* NiTi₂ (Fd3̄m, no. 227), Pt at the Ni position, substitution level 1/8: DFT-r2SCAN DOS within ~0.4 eV of EF 1.164 states/eV per atom
* MoVO₅ (P4/n, no. 85): DFT-r2SCAN DOS within ~0.4 eV of EF 0.088 states/eV per atom, spin polarisation in the vicinity of the Fermi level 44.05 %, maximum atom-resolved spin moment 0.896 μB [experimental value: ordered moment 0.41 μB (for V, 2 K, neutron powder diffraction)]
* In₂La₆NO (Fm3̄m, no. 225): DFT (LDA) DOS within ~0.4 eV of EF 0.611 states/eV per atom
* Zr10Ga3Bi3 (P-62m), neutral Ga-on-Zr antisite (next to 3 Bi, 2 Ga and 10 Zr), 32-atom cell: r2SCAN+D3(BJ)-ATM+SOC DOS within ~0.4 eV of EF 0.631 states/eV per atom